Calculated properties

L21 NbRu₂Al; RPBE; density of states within about 0.2 eV of the Fermi level 0.071 states/eV per atom
tetragonal GeCuPF (No. 123); r2SCAN; elastic constant C33 315.4 GPa; elastic constant C44 33.45 GPa; Poisson's ratio (Hill average) 0.255; longitudinal speed of sound in a polycrystal 5.491 km/s; transverse speed of sound in a polycrystal 3.148 km/s; elastic Debye temperature 425.5 K
M'-yttrium orthotantalate, at 2.5 GPa; PBE; volume 12.4 Å³/atom [lab value: YTaO4 (P2/c) at ambient pressure: volume 12.25 Å³/atom (diffraction)]
BN (boron nitride), two-dimensional (2D) nanosheet; WC; ionization potential 5.88 eV
hexagonal ScAl₃C₃ (No. 194), +2.25% biaxial strain in the (0001) plane; PET-OMAD-S (machine-learned potential); lowest optical phonon at the zone centre (negative if imaginary) 36.81 cm⁻¹
tetragonal WCrO₆ (No. 123); PET-MAD-S 1.6 (machine-learned potential); bulk modulus 222 GPa
Zr2TiGeO8 (Cm); PET-MAD-S 1.6 (machine-learned potential); volume 13.2 Å³/atom
hexagonal LiAlC (No. 194); PBE; bulk modulus 72 GPa
rhombohedral CdInAlO₄ (No. 160), +2% uniaxial strain along [11-20], other dimensions held; SevenNet-0+D3(BJ) (machine-learned potential); energy relative to the unstrained cell 2.977 meV/atom; uniaxial stress, positive in tension 3.759 GPa
orthorhombic GaAl₂As₃ (No. 44); PET-OMat-S (machine-learned potential); volume 23.6 Å³/atom
hexagonal MoReTe₄ (No. 187), at 2 GPa; rev-vdW-DF2 (remark: doubtful); largest spin moment on one atom 0.272 μB
cubic SrSeO₄ (strontium selenate) (No. 216); revPBE+D3(BJ); calculated band gap 3.03 eV